## WMo2 (space group Fmmm)
DFT (PBEsol) results
cell length a: 3.141 Å
b lattice parameter: 4.444 Å
lattice parameter c: 13.31 Å
ρ_calc: 13.43 g/cm³
mean nearest-neighbour distance: 2.715 Å
minimum distance between any two atoms: 2.712 Å

## WC-type NbN, (11-20) surface, d_slab = 5.9 Å
DFT (PBEsol) results
density of states N(E) averaged over approximately EF ± 0.2 eV: 0.623 states/eV per atom

## NaLiPNbS6 (space group R3)
GW (G0W0@PBE) results
theoretical band-gap energy: 1.7 eV

## Cd4As2S (space group P3m1, No. 156), (11-20) surface, d_slab = 4.4 Å
DFT (PBEsol) results
theoretical minimum direct energy gap: 1.802 eV

## Cu2Sb (space group P4/nmm, No. 129), (001) surface, d_slab = 6.2 Å
DFT (PBEsol) results
remark: doubtful: it includes the strain energy of another functional's geometry
surface energy: 0.8 J/m2

## ordered Hf0.5Zr0.5Si0.5Ge0.5O4 (space group P2, No. 3)
SevenNet-0 (machine-learned potential) results
modulus of rigidity (Hill average): 48.93 GPa
modulus of elasticity (Hill average): 134.6 GPa
max. Γ phonon freq. (computed cell): 867.5 cm-1
energy of mixing ΔE_mix (reference states: HfZrSi2O8 and HfZrGe2O8, both in space group C222): -0.839 meV per atom

## Pt4Se5Te3 (space group P3m1), Bi substituting for Se (site 3 of 5), 6.67% Bi
r²SCAN+D3(BJ) results
density of states N(E) averaged over approximately EF ± 0.4 eV: 0.271 states/eV per atom

## CoFe, (11-20) surface slab, about 9 Å thick, with manganese in place of the outermost iron
DFT (PBE) results
remark: doubtful: the cells may differ in a second way, such as a distortion that only some of them made, so their differences needn't come from the stated change
density of states N(E) averaged over approximately EF ± 0.2 eV: 0.875 states/eV per atom
near-EF spin polarization: -62.13 %
largest on-site spin moment: 3.786 μB

## chalcopyrite AgGaS2 (space group I-42d, No. 122), (110) surface, d_slab = 8.0 Å
HSE06@PBE results
electron affinity: 3.9 eV

## TaW2 (space group Fmmm, No. 69)
DFT (PBE) results
ΔHf: -0.1 eV atom⁻¹

## In3Al3P2Sb4 (space group P3m1, No. 156), Se at the P position (Se_P) (next to 4 In), 1/6 substitution
PBE+D3(BJ) results
remark: doubtful: it includes the strain energy of another functional's geometry
substitution energy: 0.0 eV

## FePdNi (space group Imm2)
EAM (force field) results
modulus of rigidity (Hill average): 44.88 GPa
modulus of elasticity (Hill average): 122.9 GPa
Poisson's ratio (Voigt–Reuss–Hill average): 0.369
polycrystalline longitudinal elastic wave velocity vl: 4.721 km s⁻¹
transverse wave speed cT in a polycrystalline solid: 2.153 km s⁻¹
elastic-constant Debye temperature TD: 310.2 K

## ZrTi2N3 (space group Immm, No. 71), (010) surface, d_slab = 8.8 Å
DFT (PBEsol) results
work function: 2.5 eV

## ZrNbC2 (space group R-3m, No. 166), neutral C-site vacancy (V_C), 28-atom supercell, elemental reference states
RPBE results
remark: doubtful: it includes the strain energy of another functional's geometry
formation energy E_f: 0.5 eV

## B2 LaZn
DFT (PBE) results
ΔHf: -0.3 eV atom⁻¹
experiment: formation enthalpy = -60 kJ/mol (give or take 0.053, at 298 K, by solution calorimetry in tin)

## orthorhombic tridymite (SiO2) (space group C222_1, No. 20)
HSE06@PBE results
theoretical minimum direct energy gap: 7.448 eV
experiment: SiO2 (P42/mnm): optical gap = 8.75 eV (single crystal, 290 K, optical absorption threshold)

## alpha-WO3 (space group P4/nmm, No. 129), neutral O-site vacancy (V_O) (next to 2 W), biaxial ε∥ = -0.8% on (001), 32 atoms/cell
DFT-LDA results
average displacement of first-nearest-neighbor atoms away from the defect site: 0.121 Å
maximum change in position of a host atom: 0.213 Å

## MnFeRh2 (space group Fm-3m, No. 225)
PET-OMat-S (machine-learned potential) results
ΔHf: -0.1 eV atom⁻¹

## AuCu3Sn4 (space group P-3m1), (10-10) surface, 3.7 Å film
DFT (PBEsol) results
density of states N(E) averaged over approximately EF ± 0.2 eV: 0.520 states/eV per atom

## GeSiO4 (space group Cmmm), N substituting for O (next to 1 Ge and 2 Si), under +1% of biaxial strain in the (001) plane ({001} on the underlying tetragonal axes), 12.5% N
HSE06@PBE results
remark: doubtful
theoretical largest energy gap near the Fermi level: 2.423 eV

## TaS2, atomically thin sheet
DFT (r2SCAN) results
work function: 6.1 eV

## CoNiGeSi (space group Pmc21), (010) surface, 11.7 Å film
DFT (PBEsol) results
mean nearest-neighbour distance: 2.265 Å
height difference between the highest and lowest nuclei in the film: 10.34 Å
minimum distance between any two atoms: 2.218 Å

## ordered W0.5Mo0.5Se1.5Te0.5 (space group P3m1, No. 156), As at the Te position (As_Te), 1/4 substitution
SevenNet-0 (machine-learned potential) results
remark: doubtful: it includes the strain energy of another functional's geometry
substitution energy: 0.0 eV

## fcc Al, (001) surface, d_slab = 18.1 Å
MEAM (force field) results
surface energy: 0.8 J/m2
experiment: Al (Fm-3m): mean surface energy = 1.14 J/m² (in ultra high vacuum or helium)

## Sb2SeSI2 (space group Pmc2_1, No. 26)
SevenNet-0+D3(BJ) (machine-learned potential) results
bulk modulus: 20 GPa

## SrSnNCl (space group R3m, No. 160), Tl at the Sr position (Tl_Sr), with 25% thallium
PBE+D3(BJ) results
cell length a: 3.676 Å
lattice parameter c: 22.45 Å
average distance from the dopant site to its 6 nearest neighbors: 2.892 Å
change in cell volume per atom: -1.768 %

## CdZn2S3 (space group I-4m2), In substituting for Cd, 1 in 5
MACE-MPA-0 (machine-learned potential) results
substitution energy: 0.4 eV

## PtNiGeSi (space group Pmn2_1, No. 31)
MACE-MPA-0 (machine-learned potential) results
modulus of rigidity (Hill average): 55.79 GPa
modulus of elasticity (Hill average): 148.9 GPa

## ordered Hf0.5Ti0.5O2 (space group I-4m2, No. 119), vanadium at the Ti position, 1/5 substitution
PBE+U results
total spin moment per cell: 1 μB
largest on-site spin moment: 1.065 μB

## corundum-type Ga2O3, (0001) surface, d_slab = 6.7 Å
DFT (PBEsol) results
ionisation energy: 7.2 eV

## Sc3In (space group Pm-3m), (111) surface, 7.7 Å film
DFT (PBEsol) results
work function: 3.8 eV

## ZrO2 (space group Pca2_1, No. 29), neutral Zr-site vacancy (V_Zr), 24-site supercell, μ_O at the O-rich limit
DFT (PBEsol) results
formation energy E_f: 5.7 eV